DFT results

r²SCAN+U run on BaMn3O4 in Cm finished: net magnetization = 0.0 μ_B/atom
DFT-r2SCAN run on Tl2AgGaF6 in R-3m finished: net magnetization = 0.0 μ_B/atom
r²SCAN+rVV10 run on BaSr2Br6 in I4/mmm finished: net magnetization = 0.0 μ_B/atom
DFT-r2SCAN run on Y7Fe14Co8C in Fm-3m finished: net magnetization = 1.6 μ_B/atom
r²SCAN+rVV10 run on rhombohedral VI3 in R-3 finished: net magnetization = 0.0 μ_B/atom [lab value: saturation moment per atom = 0.3 μB (magnetization)]
r²SCAN+rVV10 run on T-La2CuO4 in I4/mmm finished: net magnetization = 0.0 μ_B/atom
DFT-r2SCAN run on potassium hexaiodotellurate(IV) in Fm-3m finished: net magnetization = 0.0 μ_B/atom
DFT-PBEsol run on FeTiSiO5 in Cc finished: net magnetization = 0.0 μ_B/atom